Computed values

Calculations on GaAlPAs (space group R3m, #160) (uniaxial strain ∥ [0001]: -3%, transverse dimensions constant) with PET-MAD-S 1.6+D3(BJ) (machine-learned potential) (remark: without LO-TO splitting) yield a highest-frequency Γ mode without LO–TO splitting of 456 cm^-1. Calculations on corundum-type gallium oxide with DFT-LDA yield a cell volume per atom of 9 Å3/atom. As measured, Ga2O3 (C2/m) has a volume of 10.44 Å³/atom (273 K, diffraction). With mBEEF, we obtain for Rb$_{4}$Li$_{4}$TeSe$_{3}$ (space group I4mm, #107) an electron band mass of 0.32 m_0. Calculations on AuMnO$_{2}$ (space group C2/m, #12) with r2SCAN meta-GGA (remark: not the ground state) yield a cell volume per atom of 13 Å3/atom. With DFT (PBEsol), we obtain for MgScIrNi (space group F$\bar{4}$3m, #216) an elastic tensor component C$_{44}$ of 79.93 GPa, a direction-averaged Drude plasma frequency of 3.442 eV, an orientationally averaged ρλ figure of merit of 21.96 10⁻¹⁶ Ω m², a Poisson's ratio from the Hill-averaged bulk and shear moduli of 0.341, a longitudinal acoustic velocity (polycrystalline average) of 4.785 km s⁻¹ and an aggregate shear-wave velocity V$_{S}$ of 2.350 km s⁻¹. With rVV10, we obtain for ZrTaSeTe$_{3}$ (space group P3m1, #156) a lowest optical phonon frequency at Γ (imaginary shown as negative) of 23.78 cm^-1. With r2SCAN meta-GGA, we obtain for Hf$_{2}$ZrTiO$_{8}$ (space group Cmm2, #35) (biaxial ε$_{∥}$ = -1.2%, (001) plane) a longest Hf bond length in the first coordination shell of 2.101 Å and an ε$_{⊥}$ (normal to the (001) plane) of 0.799 %. Calculations on KCd$_{2}$InSe$_{4}$ (space group I$\bar{4}$2m, #121) with r2SCAN meta-GGA yield a calculated density of 4.679 g/cm³, an average nearest-neighbour interatomic distance of 2.678 Å, a lattice parameter a of 6.900 Å, a c lattice constant of 10.36 Å and an average of the 2 shortest interatomic distances from the Cd site of 2.702 Å.